## gamma-TiAl
r²SCAN results
E_form: -0.45 eV/atom
lab value: formation enthalpy = -72.7 kJ/mol

## LaZn (Pm-3m)
revTPSS results
E_form: -0.27 eV/atom
lab value: formation enthalpy = -59.99 kJ/mol (powder, 298 K, solution calorimetry in liquid tin)

## PbZn₂S₂Se (I-4m2)
PET-OMat-S (machine-learned potential) results
E_form: -0.57 eV/atom

## NiAgRh₂ intermetallic (I4/mmm)
PET-OMat-S (machine-learned potential) results
E_form: 0.27 eV/atom

## Al₂PN (P-4m2)
GGA-PBE results
E_form: -0.73 eV/atom

## inverse perovskite Ti₃InC
GGA-PBEsol results
E_form: -0.63 eV/atom

## 8H-SiC, relaxed from P63mc polymorph 1
PET-OMat-S (machine-learned potential) results
E_form: -0.26 eV/atom
lab value: SiC (phase not stated): formation enthalpy = -15 kcal/mol (298 K)

## HfZrTi2N2 (Amm2)
PET-OMAD-S (machine-learned potential) results
E_form: -1.44 eV/atom

## magnesium mercury selenide Mg₃HgSe₄ (P-43m)
GGA-PBEsol results
E_form: -0.95 eV/atom

## CdZn₂SSe₂ (I-4m2)
optB88-vdW results
E_form: -0.76 eV/atom

## molybdenum tantalum tungsten nitride Mo₂TaWN₂ (P4mm)
PET-OMat-S (machine-learned potential) results
E_form: -0.45 eV/atom

## magnesium cadmium telluride MgCd₂Te₃ (P3m1)
r²SCAN results
remark: doubtful: it includes the strain energy of another functional's geometry
E_form: -0.73 eV/atom

## YAgSn intermetallic (P6₃mc)
GGA-PBEsol results
E_form: -0.68 eV/atom

## chalcopyrite CuInTe₂
GGA-PBEsol results
E_form: -0.22 eV/atom
lab value: formation enthalpy = -107.1 kJ/mol

## In₃W intermetallic (Fm-3m)
r²SCAN results
E_form: 0.93 eV/atom

## silver copper germanide AgCuGe₂ (P-3m1)
GGA-PBEsol results
E_form: 0.10 eV/atom

## titanium molybdenum nitride TiMoN (P3m1)
PET-OMat-S (machine-learned potential) results
E_form: -0.90 eV/atom

## HfWTiC (P-6m2)
GGA-PBE results
remark: doubtful: it includes the strain energy of another functional's geometry
E_form: -0.26 eV/atom

## CaAlSiH (P3m1)
GGA-PBEsol results
E_form: -0.43 eV/atom

## ScYAlN3 (P3m1)
r2SCAN+rVV10 results
E_form: -1.80 eV/atom

## TaNbMo2 (Fm-3m)
r²SCAN results
E_form: -0.16 eV/atom

## titanium niobium hydride Ti₃NbH₈ (Pm-3m)
MS2 results
E_form: -0.49 eV/atom

## TiAgAl₂ intermetallic (I-4m2)
SevenNet-0 (machine-learned potential) results
E_form: -0.24 eV/atom

## MoSiC₂ (P-4m2)
GGA-PBE results
E_form: 0.40 eV/atom

## AgMo₃ intermetallic (Pm-3m)
LDA results
E_form: 0.35 eV/atom

## TiMoC (P3m1)
GGA-PBE results
E_form: -0.50 eV/atom

## cesium lithium fluoride Cs₃LiF₄ (Pm-3m)
GGA-PBE results
E_form: -2.46 eV/atom

## LiAuSn intermetallic (P6₃/mmc)
r²SCAN results
E_form: -0.45 eV/atom

## PtAgCu₂ intermetallic (I-4m2)
r²SCAN results
E_form: -0.01 eV/atom

## scheelite-type NaO₄Re
GGA-PBEsol results
E_form: -1.85 eV/atom
lab value: formation enthalpy = -1057 kJ/mol (evaluated thermochemical data)

## K2NiF4-type Cs₂CdCl₄ (I4/mmm)
r²SCAN results
E_form: -1.93 eV/atom
lab value: formation enthalpy = -1326 kJ/mol (powder, 298.1 K, solution calorimetry)

## TiNi₂Zr intermetallic (Fm-3m)
r²SCAN results
E_form: -0.30 eV/atom